Calculated properties

Crystal & Space group & Case & Theory & Result & observed \\
\hline
SrNiTeO6 & P312 & - & r2SCAN+U & volume 13.2 Å³ per atom & - \\
orthorhombic Cu2BiSbS4(001) surface & Pmn21, no. 31 & - & r2SCAN+D4 & surface energy 0.40 J/m² & - \\
hexagonal SnMn3 & - & - & r2SCAN & bulk modulus 76 GPa & bulk modulus = 64.5 GPa (hexagonal kagome, antiferromagnetic, single crystal, 300 K, resonant ultrasound spectroscopy) \\
monoclinic SnHgCu2SeS3 & Cm, no. 8 & - & r2SCAN+rVV10 & density 5.92 g/cm³; energy above competing phases 32 meV/atom; cohesive energy 3.40 eV/atom; states at Fermi level 0.00 per eV per atom & - \\
orthorhombic ordered In0.5Ga0.5F2 & Pnma, no. 62 & - & r2SCAN & formation energy -2.42 eV per atom & - \\
Ta5C3N3 & C2/m & - & PBEsol & net magnetic moment 0.00 μB per atom & - \\
MgTa2O6 & P321 & - & NEVPT2 & energy of Ni²⁺'s ³T2 band 0.73 eV; energy of Ni²⁺'s ³T1(F) band 1.27 eV; energy of Ni²⁺'s ³T1(P) band 2.98 eV & - \\
delta-Al3FeSi2 & Pbcn, no. 60 & - & r2SCAN & density 3.76 g/cm³; energy above competing phases 16 meV/atom; cohesive energy 4.28 eV/atom; states at Fermi level 0.29 per eV per atom & - \\
cubic ZnAl2S4 (zinc thioaluminate) & Fd-3m, no. 227 & (111) face & r2SCAN & surface energy 0.72 J/m² & - \\
orthorhombic BaHfS3 (barium hafnium sulfide) & Pnma, no. 62 & - & r2SCAN & shear modulus 39 GPa; Young's modulus 101 GPa & - \\
orthorhombic Sn2HoNaSe4 & Pbam, no. 55 & - & r2SCAN & shear modulus 25 GPa; Young's modulus 58 GPa & - \\
tetragonal TaTi4Te4 & I4/m, no. 87 & - & r2SCAN & calculated band gap 0.28 eV & - \\
rhombohedral YDy3Se6 & R3, no. 146 & - & r2SCAN & bulk modulus 65 GPa & - \\
cubic Al2RuFe & Fm-3m, no. 225 & - & r2SCAN & shear modulus 73 GPa; Young's modulus 192 GPa & - \\
Ac3S4 & I-43d & (310) surface & r2SCAN & surface energy 0.72 J/m² & - \\
monticellite (CaMgSiO4) & Pnma & - & PBE0 & net magnetic moment 0.00 μB per atom & - \\
orthorhombic SnPbY2Ge2(001) surface & Pmmn, no. 59 & - & the study of adsorption in HSE06 (starting from r2SCAN's structures) & adsorption energy of O by HSE06 0.67 eV & - \\
Hf2Ru4SnGe & P4/mmm & - & r2SCAN & volume 15.7 Å³ per atom & - \\
hexagonal MoMgN2 & P63/mmc, no. 194 & - & r2SCAN & net magnetic moment 0.00 μB per atom & - \\
tetragonal InCuSiSe4 & I-4, no. 82 & - & r2SCAN+rVV10 & volume 24.6 Å³ per atom & - \\
tetragonal Sc4As3Se & I4/mmm, no. 139 & - & RPBE & adsorption energy of N by RPBE 0.69 eV & - \\
monoclinic In2LuTl3Se6 & C2/m, no. 12 & - & r2SCAN+rVV10 & formation energy -0.92 eV per atom & - \\
tetragonal ordered Na0.875Li0.125 & P4/mmm, no. 123 & - & r2SCAN & shear modulus 3 GPa; Young's modulus 8 GPa & - \\
orthorhombic Ta2Hf3Si6S & Pmmn, no. 59 & - & r2SCAN & density 9.51 g/cm³; energy above competing phases 98 meV/atom; cohesive energy 6.22 eV/atom; states at Fermi level 0.33 per eV per atom & - \\
tetragonal Zr5Ge3 & I4/mcm, no. 140 & - & r2SCAN & formation energy -0.82 eV per atom & - \\
rhombohedral CoPtO2 (platinum cobaltate) & R-3m, no. 166 & - & r2SCAN+U & formation energy -1.01 eV per atom & - \\
cubic Co5Pa & F-43m, no. 216 & - & r2SCAN & density 10.89 g/cm³; cohesive energy 5.00 eV/atom; states at Fermi level 1.61 per eV per atom & - \\
orthorhombic PdSiSe & Pca21, no. 29 & H at an interstitial site & the study of a defect (r2SCAN, against HSE06's band edges) & defect's formation energy in mid-gap, under the growth that favours it 1.06 eV & - \\
hollandite-type Ti6BaO12 & I4/m, no. 87 & - & HSE06 & formation energy -3.21 eV per atom & - \\
orthorhombic TiCaSrO4 & Pbcm, no. 57 & - & the study of doping limits (r2SCAN, against HSE06's band edges) & n-type doping limit below the conduction-band bottom -1.25 eV & - \\
tetragonal Al2Ni3Si3(100) surface & P4/nmm, no. 129 & NM calculation & r2SCAN & work function 4.83 eV & - \\
tetragonal BeZnSe2 & I-42d, no. 122 & - & r2SCAN+rVV10 & volume 19.6 Å³ per atom & - \\